DFT results

Cu2ZnGeTeS3 in P1, (101) surface / r2SCAN+rVV10 / surface energy: 0.65 J/m2
LiTaO$_{3}$ in Pnma, no. 62, (021) face / r2SCAN / surface energy: 0.81 J/m2
Y$_{2}$C$_{2}$Te in C2/c, no. 15, (101) face / r2SCAN / surface energy: 0.61 J/m2
Sr$_{2}$Pt$_{4}$As$_{3}$ in I$\bar{4}$m2, no. 119 / r2SCAN / heat of formation: -0.91 eV/atom
RhAsS in P2$_{1}$3, no. 198 / r2SCAN+rVV10 / G: 104 GPa / modulus of elasticity: 258 GPa
Rh$_{2}$HfSi in Cmcm, no. 63 / r2SCAN / computed band gap E$_{g}$: 0.00 eV
Ga$_{2}$GeTe in P$\bar{4}$m2, no. 115, wavelength: 248 / HSE06 with independent particles / linear absorption coefficient at a wavelength of 248 nm from HSE06 hybrid-functional bands: 148.88 per μm / independent-particle optical dielectric constant from the HSE06 band structure: 11.46
Ca$_{2}$ZnO$_{3}$ in Cmc2$_{1}$, no. 36 / r2SCAN / G: 32 GPa / modulus of elasticity: 88 GPa
Hf$_{4}$Al$_{5}$ in I4/mmm, no. 139, (301) face / r2SCAN / work function Φ: 4.40 eV
ScTi$_{4}$N$_{5}$ in C2/m, no. 12 / PBEsol / ω$_{log}$: 36.7 meV / defect-free London length λ$_{L}$: 45 nm / coherence length ξ of the defect-free superconductor: 121 nm / spread of SC gap Δ(k) over the FS: 49 % / λ × mean-squared phonon energy: 1079 meV²
3C-SiC in F-43m / r2SCAN+rVV10 / V/N: 10.3 Å^3/atom; vs observed: volume 10.35 Å³/atom (diffraction)
TaFeSi in Pnma, no. 62 / r2SCAN / V/N: 13.6 Å^3/atom